Calculated properties

At the AM05 level, TaMo [P4/nmm] (constrained to the WMo lattice) shows an electronic DOS in a window of about ±0.2 eV centered on the Fermi energy of 0.540 states/eV per atom and a Fermi-surface average of vF of 7.884 10⁵ m/s. According to PBEsol, LiBC [P63/mmc] has a lattice parameter along the a axis of 2.739 angstrom, a c of 6.943 angstrom, a density of 2.191 g/cm³, a mean nearest-neighbour distance of 1.837 angstrom, a shortest B–neighbor distance in the first coordination shell of 1.581 angstrom and a maximum first-shell B–neighbour separation r_max of 1.581 angstrom. In the lab, it shows a = 2.75, c = 7.058 Å (hexagonal layered, ordered B-C layers, x-ray diffraction).